r²SCAN+U run on SrFe3(P2O7)2 in P2_1/c (remark: without LO-TO splitting) finished: top zone-centre optical mode = 1212 1/cm
DFT (r2SCAN) run on MgTaF6 in C2/m (remark: has imaginary modes; without LO-TO splitting) finished: top zone-centre optical mode = 671 1/cm
DFT (r2SCAN) run on La3FeInS7 in P63 (remark: without LO-TO splitting) finished: top zone-centre optical mode = 357 1/cm
DFT (r2SCAN) run on Li2B4O7 (LB4) in I4_1cd (remark: without LO-TO splitting) finished: top zone-centre optical mode = 1506 1/cm; vs measured: highest zone-centre phonon = 1428 cm⁻¹ (Raman scattering)
DFT (r2SCAN) run on CdP2 (cadmium diphosphide) in I4_122 (remark: without LO-TO splitting) finished: top zone-centre optical mode = 447 1/cm; vs measured: CdP2 (P43212): highest zone-centre phonon = 465.7 cm⁻¹ (single crystal, infrared reflectance)
r²SCAN+rVV10 run on GeF2 (germanium(II) fluoride) in Pnma (remark: has imaginary modes; without LO-TO splitting) finished: top zone-centre optical mode = 581 1/cm
r²SCAN+rVV10 run on Y2CdS4 thiospinel (remark: without LO-TO splitting) finished: top zone-centre optical mode = 341 1/cm
r²SCAN+rVV10 run on PtP2S6 in C2 (remark: without LO-TO splitting) finished: top zone-centre optical mode = 590 1/cm
r²SCAN+rVV10 run on HgBeTe2 in I-42d (remark: without LO-TO splitting) finished: top zone-centre optical mode = 458 1/cm
r²SCAN+rVV10 run on Rb2PuCl5 in Pnma (remark: without LO-TO splitting) finished: top zone-centre optical mode = 248 1/cm
DFT (r2SCAN) run on TbGa3 in P6_3/mmc (remark: without LO-TO splitting) finished: top zone-centre optical mode = 209 1/cm
DFT (r2SCAN) run on Na3BN2 in P2_1/c (remark: without LO-TO splitting) finished: top zone-centre optical mode = 1681 1/cm
DFT (r2SCAN) run on Sr2CuF7 in C2/c (remark: has imaginary modes; without LO-TO splitting) finished: top zone-centre optical mode = 674 1/cm
DFT (r2SCAN) run on La2AgS4 in P2_1/c (remark: without LO-TO splitting) finished: top zone-centre optical mode = 485 1/cm
r²SCAN+rVV10 run on Cs6K3AlSb4 in P6_3/mmc (remark: without LO-TO splitting) finished: top zone-centre optical mode = 302 1/cm
DFT (r2SCAN) run on ε-copper(I) antimonide in Pmmn (remark: without LO-TO splitting) finished: top zone-centre optical mode = 204 1/cm